Simulation summary

HgInUBr₆ in P3̄1c was studied in r²SCAN+U, where its net magnetic moment equals 0.0 μB/atom.
Within r²SCAN+U+rVV10, CsRb₂FeCl₅ in I4/mcm is found to have a net magnetic moment of 0.0 μB/atom.
Within r²SCAN, Gd₅Fe₂B₆ in R3̄m is found to have a net magnetic moment of 2.7 μB/atom.
Within r²SCAN+U, Cs₅Ce₂F₁₂ in C2/m is found to have a net magnetic moment of 0.1 μB/atom.
Within r²SCAN, Sc₅Bi₃S in P6₃/mcm is found to have a net magnetic moment of 0.1 μB/atom.
LiGdW₂O₈ (lithium gadolinium double tungstate) in P2/c was studied in r²SCAN, where its net magnetic moment equals 0.0 μB/atom.
ScHf3Cu2 in P4mm was studied in r²SCAN, where its net magnetic moment equals 0.0 μB/atom.
Sr₂Ni₂In in Immm was studied in r²SCAN, where its net magnetic moment equals 0.0 μB/atom.
Within r²SCAN, Fe₃Pd₈ in C2/m is found to have a net magnetic moment of 1.1 μB/atom.
K₄LaNp₃Te₈ in R3̄m was studied in r²SCAN+rVV10, where its net magnetic moment equals 0.8 μB/atom.
Nb₄VGa₃ in I4/mcm was studied in r²SCAN, where its net magnetic moment equals 0.0 μB/atom.
Ba2GdNbO6 in I4/m was studied in r²SCAN, where its net magnetic moment equals 0.7 μB/atom.
La₂CuAg in Amm2 was studied in r²SCAN, where its net magnetic moment equals 0.1 μB/atom.
Experiment gives Co0.5Mn0.5B (alloy, Pnma) a saturation moment per atom of 0.4245 μB (VSM). MnCoB₂ in Pmn2₁ was studied in r²SCAN, where its net magnetic moment equals 0.0 μB/atom.
Within r²SCAN, CaAmO(BO3) in Pnma is found to have a net magnetic moment of 0.9 μB/atom.
Within r²SCAN+U, RbAcMo2O7 in P4/mmm is found to have a net magnetic moment of 0.0 μB/atom.
Within r²SCAN, La₆ScZn₂ in C2/m is found to have a net magnetic moment of 0.0 μB/atom.
HfZr8Co2 in P-1 was studied in r²SCAN, where its net magnetic moment equals 0.0 μB/atom.
Na₃MnCr₂Te₆ in C2/m was studied in r²SCAN+rVV10, where its net magnetic moment equals 0.8 μB/atom.
Within r²SCAN, Fe₆Si₂B in P6̄2m is found to have a net magnetic moment of 1.5 μB/atom.
Within r²SCAN, HfTiFe₂Rh₂Al₂ in P4̄m2 is found to have a net magnetic moment of 0.0 μB/atom.
Pb4Gd3BiO14 in R-3m was studied in r²SCAN, where its net magnetic moment equals 0.3 μB/atom.
SrYCu₂O₅ in P4/mmm was studied in r²SCAN, where its net magnetic moment equals 0.0 μB/atom.
NaLi₂PbF₈ in P2/m was studied in r²SCAN, where its net magnetic moment equals 0.1 μB/atom.